Simulation summary

[DFT-r2SCAN] Bi2CsGe2K in P3m1, trigonal: formation energy per atom = -0.2 eV atom⁻¹
[HSE06+BSE] Ga2GeMgO6 in R3, rhombohedral, fixed MgGa2SnO6 cell: median ħω of optical transitions = 8.752 eV
[DFT (LDA)] In3Al2P5 in R-3m: density of states within about 0.2 eV of the Fermi energy = 0.478 states/eV per atom
[DFT-r2SCAN] Ce2O3 in P-3m1, -3% biaxial strain in the (11-20) plane: magnetic moment = 0.4 μB/atom
[DFT-HSE06] PdSiTe in Pca2_1, orthorhombic, biaxially strained by +1% in the (100) plane: calculated E_gap = 0.0 eV
[DFT-HSE06] ilmenite-type zinc metasilicate in R-3, rhombohedral, biaxially strained by +2% in the (10-10) plane: me* = 0.36 mₑ
[DFT-PBEsol] VW in R-3m, rhombohedral: volume = 15 Å^3/atom
[GLLB-SC] high tridymite (silicon(IV) oxide), [1-100]–[0001] shear strain: +3.6%: me* = 0.62 mₑ; vs experiment: SiO2 (amorphous): electron mass 0.5 m_e (film, tunnelling effective mass, thermally grown thin oxide, Fowler-Nordheim tunnelling)
[DFT-r2SCAN] O12Sm6Ta in R-3, rhombohedral: volume = 14 Å^3/atom
[DFT-PBEsol] Co2Ni2CuRu2 in Pm: formation energy per atom = 0.2 eV atom⁻¹
[vdW-DF-C09] C2Hf5P2Zr in Amm2, orthorhombic: density of states within about 0.2 eV of the Fermi energy = 0.349 states/eV per atom
[AM05] B4CrV in Pmma, orthorhombic: calculated E_gap = 0.0 eV
[DFT-HSE06] AgAl2CuSe4 in Amm2, orthorhombic: calculated E_gap = 1.8 eV
[r2SCAN+D3(BJ)] F6Li2Nb in P-31m, trigonal: volume = 11 Å^3/atom; vs experiment: volume 10.95 Å³/atom (diffraction)
[PET-OMat-S (machine-learned potential)] CuLi8 in I4/mmm: B0 = 18 GPa
[DFT (LDA)] α-oxygen in C2/m, monoclinic, starting from the C2/c structure: highest spin moment of any atom = 0.563 Bohr magnetons
[DFT-PBEsol] CdGa2MgPt4 in Cmmm, orthorhombic: formation energy per atom = -0.6 eV atom⁻¹
[PET-OMat-S (machine-learned potential)] FeMn3Pt4 in P2/m, monoclinic: volume = 15 Å^3/atom
[DFT (LDA)] 1T-HfSe2 in P-3m1: harmonic mean of the directional hole effective masses = 0.228 mₑ
[DFT-PBEsol] Ba2OsP2 in I4/mmm, tetragonal: formation energy per atom = -0.3 eV atom⁻¹
[LDA (VWN)] FeV in P4/mmm, tetragonal: density of states within about 0.2 eV of the Fermi energy = 1.385 states/eV per atom, mean magnitude of the group velocity on the Fermi surface = 2.705 10⁵ m/s, spin polarization near the Fermi level = 58.42 %, highest spin moment of any atom = 1.150 Bohr magnetons; vs experiment: FeV (CsCl type, ordered, Pm-3m): ordered moment 1.14 μB (for Fe, approximate, derived from sublattice moments of 80% ordered sample)
[TM] Bi3SbSe2Te4 in Pm, monoclinic, biaxially strained by +1% in the (010) plane: calculated lowest direct bandgap = 0.358 eV
[DFT-PBEsol] Cu3MoS4 in P-43m, cubic, fixed MoCu3Se4 cell: B0 = 31 GPa
[DFT-HSE06] Mg3Y2CuAu in P1 (remark: doubtful: it includes the strain energy of another functional's geometry): formation energy per atom = -0.3 eV atom⁻¹